[r2SCAN] ordered Mg0.5Hg0.5Se in I-42d, Mg-site Ag, 1 of 10 replaced: calculated largest energy gap near the Fermi level = 0.980 eV, calculated energy separation between the highest filled and lowest empty states = 0.000 eV
[HSE06] ordered In0.8Ga0.2As in I-4, neutral In vacancy, 40 atoms/cell: calculated largest energy gap near the Fermi level = 0.456 eV, calculated energy separation between the highest filled and lowest empty states = 0.000 eV [experimental value: In0.8Ga0.2As (alloy, zinc blende, F-43m): band gap = 0.51 eV (film, 300 K, photoluminescence)]
[PBEsol] M'-gadolinium tantalate, Ta-site Co, 1 of 4 replaced: calculated largest energy gap near the Fermi level = 0.748 eV, calculated energy separation between the highest filled and lowest empty states = 0.000 eV
[HSE06] Sc2In2AlN5 in R-3m: calculated largest energy gap near the Fermi level = 2.571 eV, calculated energy separation between the highest filled and lowest empty states = 2.571 eV